Simulation summary

1. SnGe₂N₄ (I-42d): MACE-MPA-0 (machine-learned potential) shear modulus (Hill average) 65.89 GPa, Young's modulus (Hill average) 174.3 GPa, highest zone-centre vibration of the computed cell 728.3 cm⁻¹, energy of mixing from Sn3N4 and Ge3N4 in the I-43d structure -13.50 meV/atom, Poisson's ratio (Hill average) 0.323, Vickers hardness (empirical estimate) 9.950 GPa
2. ZnCdS₂ (Cm): PBE+D3(BJ) (remark: doubtful: it includes the strain energy of another functional's geometry) energy of formation -0.79 eV/atom
3. ullmannite-type PdSbS: r²SCAN+rVV10 density of states within about 0.4 eV of the Fermi level 0.379 states/eV per atom
4. 2H-LaBr₂ (P6₃/mmc): r²SCAN+D3(BJ) density of states within about 0.2 eV of the Fermi level 1.443 states/eV per atom
5. Ga3AlN4 (P3m1): PBEsol calculated smallest direct gap 2.308 eV; vs observed: Ga3AlN4 (alloy, P63mc): band gap 3.95 eV (film, 106 nm, 300 K, spectroscopic ellipsometry)
6. zinc-blende AlP (F-43m): HSE06 calculated band gap 2.36 eV; vs observed: band gap 2.4 eV (zincblende, indirect)
7. Sn₂S₃Se (Pmn2₁), nanosheet, 1-layer slab: LDA (remark: doubtful) electron affinity 5.41 eV
8. Ga₄TeSeS₂ (Pm): HSE06@PBE calculated band gap 1.97 eV
9. Mo₃SeS₅, nanosheet: HSE06 (remark: doubtful: it includes the strain energy of another functional's geometry) energy of mixing from MoSe2 and MoS2 as such sheets 0.091 meV/atom
10. MgSiO3 (C2/m): MACE-MPA-0 (machine-learned potential) energy of formation -2.92 eV/atom; vs observed: MgSiO3 (phase not stated): formation enthalpy -369.89 kcal/mol (298.15 K)
11. NaLi₂Sb (P6₃mc): r²SCAN volume 23.0 Å³/atom
12. CdInAlO₄ (Imma), neutral Al vacancy, supercell size: 28 atoms: PBEsol calculated widest gap near the Fermi level 0.905 eV, calculated gap between filled and empty levels 0.000 eV